compound	symmetry	system	theory	result	observed
Pt₅NiCu₄(110) slab	P4/mmm, no. 123	film thickness 3.8 Å	EAM (force field)	surface energy σ 2.57 J/m^2	-
Ga₂AlN₃	Pm, no. 6	-	HSE06 hybrid DFT	calculated largest energy gap near the Fermi level 3.699 eV; calculated energy gap between occupied and unoccupied states 3.699 eV	Ga2AlN3 (alloy, P63mc): band gap 4.09 eV (film, photoluminescence peak)
Nb₅Ru₃	P4/mmm, no. 123	-	PET-OMAD-S (machine-learned potential)	elastic tensor component C44 61.14 GPa; Poisson's ratio (Voigt–Reuss–Hill average) 0.394; speed of sound (longitudinal, polycrystalline) 5.296 km s⁻¹; transverse sound velocity v_t of the polycrystalline aggregate 2.214 km s⁻¹; Debye temperature Θ_D from the average sound velocity 295.7 K	-
HfTa4C5	I4/m	(001) surface, 8.9 Å film	r2SCAN meta-GGA	calculated energy band gap 0.00 eV	-